Computed values

SevenNet-0 (machine-learned potential) run on SrNiSn [C2/m] finished: cell volume per atom = 25 Å^3/atom
PET-MAD-S 1.6 (machine-learned potential) run on KNaPo [P4/nmm] finished: cell volume per atom = 37 Å^3/atom
r²SCAN+D3(BJ) run on TiSnSe₄ [C2/m] finished: cell volume per atom = 24 Å^3/atom
r2SCAN run on Ta₄Nb₂Mo₃W₃ [R3̄m], (2,2) superlattice finished: cell volume per atom = 17 Å^3/atom
HSE06 run on ScNbO₄ [P2₁2₁2] finished: cell volume per atom = 12 Å^3/atom
PET-OMAD-S (machine-learned potential) run on Rb2InGaAs2H2 [P3m1], 2 + 2 superlattice finished: cell volume per atom = 24 Å^3/atom
PET-OMAD-S (machine-learned potential) run on AlB₂ [P6/mmm] finished: cell volume per atom = 8 Å^3/atom
PBEsol run on W₄B₃C₃ [C2/m], (2,2) superlattice finished: cell volume per atom = 10 Å^3/atom
PBEsol run on ordered Ta₀.₅Nb₀.₅MnFe [Pmma], (2,2) superlattice finished: cell volume per atom = 12 Å^3/atom
PET-OMat-S (machine-learned potential) run on ordered RbSr₀.₅Ca₀.₅As [P4̄m2] finished: cell volume per atom = 38 Å^3/atom
optPBE-vdW run on AgGaSe2 [P-4m2] finished: cell volume per atom = 26 Å^3/atom [measured: AgGaSe2 (I-42d): volume 24.26 Å³/atom (diffraction)]
vdW-DF-cx run on CoRhIn4 [Pmmm], 2 + 2 superlattice finished: cell volume per atom = 20 Å^3/atom